Calculated properties

According to LDA, AuSbSn<sub>8</sub> (C222) has an electronic DOS in a window of about ±0.2 eV centered on the Fermi energy of 0.497 states/eV per atom.

At the PBEsol level, ordered Si<sub>0.5</sub>Ge<sub>0.25</sub>Sn<sub>0.25</sub> (P-4m2) (-2% biaxial strain in the (001) plane) (remark: doubtful: the gap is so narrow that the bands may be crossed or inverted) shows a theoretical band gap of 0.10 eV.

At the CHGNet 0.3.0 (machine-learned potential) level, B1 strontium oxide (+1% uniaxial strain along [001]) shows an energy relative to the unstrained structure of 0.463 meV atom⁻¹ and a uniaxial stress (tension positive) of 0.895 GPa.

At the PBE level, CdLi<sub>2</sub>S<sub>4</sub>Si (I-4) (-3% uniaxial strain along [001]) shows a softest optical mode frequency at q = 0 (negative if unstable) of 88.06 cm⁻¹ and an average ε<sub>∞</sub> of 4.627.

According to SevenNet-l3i5 (machine-learned potential), CGe<sub>3</sub> (P2/m) has an average volume per atom of 18.4 Å^3/atom.

At the HSEsol level, VBr2 (P-3m1) (on the lattice of VI2) shows a theoretical band gap of 3.69 eV.

At the PBE+D3(BJ) level, alpha-tin monoxide (P4/nmm) (+0.8% biaxial strain in the (001) plane) shows a unit-cell parameter a of 3.868 Å, a cell length c of 4.723 Å, a crystallographic density D<sub>x</sub> of 6.331 g/cc, an average nearest-neighbor distance ⟨d<sub>NN</sub>⟩ of 2.251 Å, a shortest bond length from Sn to its first coordination sphere of 2.251 Å and a largest Sn–ligand distance in the first coordination shell of 2.251 Å. Experiment gives unstrained SnO (B10 type, P4/nmm) a = 3.81, c = 4.82 Å. Experiment gives unstrained SnO (tP4, P4/nmm) a density of 6.45 g/cm³.

According to PBE, Ca<sub>2</sub>O<sub>6</sub>SnTi (I4/m) has an E<sub>f</sub> of -2.58 eV per atom.

At the PET-OMAD-S+D3(BJ) (machine-learned potential) level, Al<sub>2</sub>B<sub>3</sub>GaN<sub>6</sub> (Amm2) shows a softest optical mode frequency at q = 0 (negative if unstable) of -317.7 cm⁻¹.

According to CHGNet 0.3.0+D3(BJ) (machine-learned potential), Hf<sub>2</sub>O<sub>8</sub>TiZr (I-4) (-1.2% biaxial strain in the (100) plane) has an average volume per atom of 10.8 Å^3/atom.

According to r2SCAN+rVV10, CoCuNiSn (F-43m) has an electronic DOS in a window of about ±0.2 eV centered on the Fermi energy of 0.645 states/eV per atom, an average Fermi velocity of 4.711 10⁵ m/s, a spin polarisation near the Fermi level of -43.62 % and a maximum site-projected spin moment of 1.584 Bohr magnetons.

According to PBEsol, NaCl-type lanthanum monotelluride (-0.75% biaxial strain in the (110) plane) has an average volume per atom of 32.4 Å^3/atom. As measured, unstrained LaTe (Fm-3m) has a volume of 33.22 Å³/atom (diffraction).

According to rSCAN, BiGa (Fm-3m) has an average volume per atom of 26.3 Å^3/atom.

At the PET-OMat-S (machine-learned potential) level, GaInS<sub>6</sub>Sc<sub>2</sub> (Cm) (+2% biaxial strain in the (001) plane, other dimensions held) shows an energy relative to the unstrained structure of 5.184 meV atom⁻¹ and a mean in-plane stress σ<sub>∥</sub> (positive = tensile) of 1.780 GPa.

At the LDA level, PbTe<sub>2</sub>Zn (P3m1) shows an E<sub>f</sub> of -0.24 eV per atom.

At the PBE+D3(BJ) level, PtSe<sub>4</sub>V (P2/m) shows an E<sub>f</sub> of -0.43 eV per atom.

At the r2SCAN level, neodymium cuprate (I4/mmm) shows an average volume per atom of 13.2 Å^3/atom. Experiment gives it a volume of 13.53 Å³/atom (diffraction).

At the SCAN level, Pt<sub>3</sub>ReSSe<sub>7</sub> (P3m1) (remark: doubtful: it includes the strain energy of another functional's geometry) shows an E<sub>f</sub> of -0.36 eV per atom.

At the PBE level, wurtzite indium antimonide (P6<sub>3</sub>mc) shows a crystallographic density D<sub>x</sub> of 5.397 g/cc, an average nearest-neighbor distance ⟨d<sub>NN</sub>⟩ of 2.868 Å, a unit-cell parameter a of 4.675 Å, a cell length c of 7.690 Å and a ⟨d<sub>NN</sub>⟩ (In site, 4-fold coordination) of 2.870 Å. In the lab, InSb (F-43m) shows a density of 5.789 g/cm³ (single crystal, 293 K). In the lab, InSb (P63mc) shows a = 4.571, c = 7.522 Å (nanostructure, X-ray diffraction).

According to PBE, Al<sub>2</sub>C<sub>3</sub>Hf<sub>5</sub> (R-3m) (-3.6% biaxial strain in the (0001) plane, other dimensions held) (remark: doubtful) has an electronic DOS in a window of about ±0.2 eV centered on the Fermi energy of 0.272 states/eV per atom.

At the rev-vdW-DF2 level, a two-dimensional (2D) nanosheet of ClGePSn (remark: doubtful) shows a hole effective mass (harmonic mean over directions) of 0.571 m₀.

According to MACE-MPA-0 (machine-learned potential), AlGa<sub>2</sub>P<sub>4</sub>Sb (P-4m2) has an E<sub>f</sub> of -0.25 eV per atom.

At the PBE0@PBE level, CdHf<sub>2</sub>MgO<sub>6</sub> (R3) (+2.25% shear strain between [0001] and [11-20]) shows a theoretical min. direct gap of 6.137 eV.

According to PBEsol, MoReSe<sub>8</sub>W<sub>2</sub> (Pm) has an electronic DOS in a window of about ±0.4 eV centered on the Fermi energy of 0.299 states/eV per atom.